First-principles data

formula & symmetry & case & method & remark & result & experiment \\
\hline
WNb4 & R-3m, #166 & - & r2SCAN meta-GGA & without LO-TO splitting & top zone-centre optical mode 221 cm⁻¹ & - \\
orthorhombic GeS & - & +1.5% shear strain between [010] and [100] & r2SCAN+rVV10 & - & ⟨d_NN⟩ 2.423 Å; smallest first-neighbour distance of sulfur 2.423 Å; longest center-to-vertex distance in the S coordination polyhedron 2.438 Å & - \\
rock-salt SnSe & Fm-3m & -1.2% uniaxial strain along [110] & PET-OMAD-S (machine-learned potential) & - & E(ε) − E(0) 0.401 meV per atom; uniaxial tensile stress (negative in compression) -0.415 GPa & - \\
In3N2 & C2/m & - & DFT-LDA & - & average volume per atom 14.9 Å^3/atom & - \\
MgPt2In & P4/mmm & on the lattice of MgNi2In & HSE06 hybrid DFT & - & density of electronic states g(E) within roughly 0.2 eV on either side of the Fermi level 0.278 states/eV per atom; mean Fermi velocity ⟨v_F⟩ 10.04 10⁵ m/s & - \\
AlAgTe2 & R-3m, #166 & - & DFT (PBEsol) & - & average volume per atom 23.8 Å^3/atom & AlAgTe2 (I-42d): volume 29.31 Å³/atom (diffraction) \\
PtPbS & Pca21 & - & HLE17 & - & calculated electronic band gap 0.00 eV & - \\
CdPbTe2 & R-3m & - & DFT-LDA & - & modulus of rigidity (Hill average) 21.68 GPa; Young's modulus (Voigt–Reuss–Hill average) 57.48 GPa; elastic stiffness coefficient c11 82.30 GPa; elastic stiffness coefficient c12 38.83 GPa; elastic stiffness coefficient c13 44.46 GPa; elastic stiffness coefficient c33 74.76 GPa & - \\
Hg3S2Te & P63mc, #186 & - & PET-OMAD-S (machine-learned potential) & - & modulus of rigidity (Hill average) 8.08 GPa; Young's modulus (Voigt–Reuss–Hill average) 22.99 GPa; elastic stiffness coefficient c11 64.65 GPa; elastic stiffness coefficient c12 43.32 GPa; elastic stiffness coefficient c13 36.14 GPa; elastic stiffness coefficient c33 83.93 GPa & - \\
Pt4GaSi & P4/mmm & - & MS-PBEl & - & density of electronic states g(E) within roughly 0.2 eV on either side of the Fermi level 0.141 states/eV per atom & - \\
SnCdCs2I6 & Fm-3m, #225 & - & BEEF-vdW & - & VRH Poisson's ratio 0.303; polycrystalline longitudinal elastic wave velocity v_l 2.453 km/s; polycrystalline transverse sound velocity 1.304 km/s; Debye temperature from elastic constants 119.1 K & - \\
uzonite (As4S5) & - & - & rVV10 & - & average volume per atom 25.5 Å^3/atom & volume 25.16 Å³/atom (diffraction) \\
Bi2As2STe5 & R3m, #160 & - & r2SCAN+rVV10 & - & average volume per atom 29.8 Å^3/atom & - \\
Mo3TiTa & I4mm, #107 & - & MS1 & - & average volume per atom 16.0 Å^3/atom & - \\
CdAgLaSb2 & P3m1, #156 & - & PET-OMat-S+D3(BJ) (machine-learned potential) & - & lowest zone-center optical phonon frequency (negative if imaginary) 43.76 cm⁻¹ & - \\
Pd2InGa & P4/mmm & - & SevenNet-l3i5 (machine-learned potential) & - & lowest zone-center optical phonon frequency (negative if imaginary) 54.47 cm⁻¹ & - \\